DFT results

formula  space group  system  method  remark  result  measured
crednerite CuMnO₂  -  -  vdW-DF3-opt2  -  atomic volume 11.4 Å3/atom  volume 11.38 Å³/atom (diffraction)
spinel sodium molybdate  -  -  BEEF-vdW  -  atomic volume 14.1 Å3/atom  volume 13.50 Å³/atom (298 K, diffraction)
rock-salt strontium oxide  Fm3̄m  -  PBE+D3  -  optical dielectric constant 3.80  electronic permittivity 3.31 (square of refractive index)
δ-yttrium sulfide  -  -  DFT (PBEsol)  -  heat of formation -2.15 eV atom⁻¹  formation enthalpy -1180 kJ/mol (298 K)
SmScO3  Pnma  on the r2SCAN structure  G0W0 from HSE06  4f levels left out  calculated VBM–CBM gap 7.45 eV  SmScO3 (Pnma): band gap 5.55 eV (film, ellipsometry)
Ag2MoO4  Fd-3m  -  r2SCANh  -  heat of formation -1.30 eV atom⁻¹  formation enthalpy -200.5 kcal/mol (298 K)
pyrite-type rhodium diselenide  -  -  B3LYP  -  calculated VBM–CBM gap 0.00 eV  RhSe2 (phase not stated): optical gap 0.6 eV (298 K)
Ti₃SiC₂ (titanium silicon carbide)  P6₃/mmc  -  vdW-DF-cx  -  B0 194 GPa  bulk modulus 185.6 GPa